Calculated properties

[WC] Hf3GeO8 (P2/m, monoclinic), at p = 3 GPa: theoretical band gap = 2.37 eV
[GGA-PBE] Ga3P2Sb (I-4m2, tetragonal), biaxial ε∥ = -3%, (110) plane: theoretical band gap = 0.28 eV; vs measured: Ga3P2Sb (alloy, F-43m): band gap 1.7 eV (film, spectroscopic ellipsometry)
[GGA-PBEsol] 4H-Ge, shear strain of +3.6% between the [1-100] and [11-20] directions: theoretical band gap = 0.00 eV
[GW (G₀W₀@PBE)] anatase TiO2 (I41/amd): theoretical band gap = 3.58 eV; vs measured: band gap 3.2 eV (anatase, bulk value)
[HSE06@PBE] Ga4TeSe3 (P3m1), at 4 GPa: theoretical band gap = 0.87 eV
[LAK] CsSnClBr2 (P4/mmm, tetragonal): theoretical band gap = 1.06 eV; vs measured: CsSnClBr2 (alloy, Pm-3m): band gap 2.1 eV (diffuse reflectance)
[GGA-PBE] CdZnSeTe (Pm), +2% biaxial strain in the (001) plane, other dimensions held: theoretical band gap = 0.48 eV
[GW (G₀W₀@PBE)] beta-CuCl: theoretical band gap = 1.45 eV; vs measured: CuCl (zincblende, F-43m): band gap 3.42 eV (4 K, exciton absorption series)
[GGA-PBE] Ga2NP (P3m1), at 1.5 GPa: theoretical band gap = 0.00 eV
[rSCAN] rock-salt SrTe (Fm-3m), -1.2% uniaxial strain along [001]: theoretical band gap = 2.11 eV; vs measured: unstrained SrTe (Fm-3m): smallest direct gap 3.6 eV (optical spectroscopy)
[LAK] BaInBi (I41md, tetragonal): theoretical band gap = 0.00 eV
[PBE0@PBE] AgBP2S6, sheet, +0.75% biaxial strain in its plane: theoretical band gap = 3.01 eV
[PBE0] ordered Sn0.375Ge0.375Si0.25 (Pmm2, orthorhombic), -1% axial strain in the [010] direction: theoretical band gap = 0.00 eV
[PBE0] zinc-blende GaSb (F-43m): theoretical band gap = 1.34 eV; vs measured: band gap 0.67 eV
[PBE+D3(BJ)] Ba2SnPbO6 (P4/mmm), -2% biaxial strain in the (100) plane: theoretical band gap = 0.00 eV
[LDA (VWN)] VSn2S6 (P-3m1, trigonal): theoretical band gap = 0.00 eV
[PW91] Pt3NiGe2Si2 (Pm): theoretical band gap = 0.00 eV
[LDA] Cd2Sn3O8 (C2/m, monoclinic), same cell size and shape as Zn2Sn3O8: theoretical band gap = 1.53 eV
[rVV10] NbOBr3 (C2/m), on the lattice of PaOBr3: theoretical band gap = 1.42 eV
[HSEsol] Cd6S3SeTe2 (P3m1, trigonal): theoretical band gap = 0.81 eV
[HSE] 2H-Si0.5Ge0.5: theoretical band gap = 1.02 eV; vs measured: Si0.5Ge0.5 (alloy, amorphous): optical gap 1.45 eV (film, hydrogenated a-Si,Ge:H, about 50 at.% Ge, glow discharge, Tauc plot)
[GW (G₀W₀@PBEsol)] ScTaO4 (Pc): theoretical band gap = 4.54 eV
[HSE06@PBE] ordered In0.75Al0.25N (Pm, monoclinic), biaxial ε∥ = -3%, (001) plane: theoretical band gap = 1.40 eV
[HSE06@PBE] Mg4CdZnO6 (P2/m): theoretical band gap = 4.08 eV